cubic Ge1 Ir1 [P213, no. 198] by DFT-r2SCAN -> energy of formation -0.15 eV/atom; vs experimental value: Ge1 Ir1 (Pnma): formation enthalpy = -66.21 kJ/mol (direct synthesis calorimetry)
rhombohedral Al4 As1 Ga1 Sb4 [R3m, no. 160] by DFT-r2SCAN -> energy of formation -0.27 eV/atom
monoclinic Bi1 Mn2 Na3 O6 [C2, no. 5] by DFT-PBEsol -> energy of formation -1.57 eV/atom
orthorhombic Cu1 Fe1 Zr3 [Fmmm, no. 69] by DFT-PBEsol -> energy of formation -0.12 eV/atom
rhombohedral Hf3 N8 Sc5 [R-3m, no. 166] by N12 (remark: doubtful: it includes the strain energy of another functional's geometry) -> energy of formation -1.81 eV/atom
rhombohedral Co2 Se3 [R-3, no. 148] by DFT-HSE06 (remark: doubtful: it includes the strain energy of another functional's geometry) -> energy of formation -0.40 eV/atom
Nb2RuMo [P4/mmm] by PET-OMat-S (machine-learned potential) -> energy of formation -0.20 eV/atom
cubic Cu7 Ru1 [Fm-3m, no. 225] by PET-OMat-S (machine-learned potential) -> energy of formation 0.15 eV/atom
tetragonal As2 Ca2 Cs1 Rb1 [P4mm, no. 99] by DFT-HSE06 -> energy of formation -0.95 eV/atom
tetragonal Al1 Co1 Cu1 [I4mm, no. 107] by BEEF-vdW -> energy of formation -0.20 eV/atom
triclinic Ag1 Br6 Ti1 [P-1, no. 2] by DFT-PBEsol -> energy of formation -0.91 eV/atom
trigonal F6 Ge1 Mg1 [P-31c, no. 163] by DFT-PBEsol -> energy of formation -2.88 eV/atom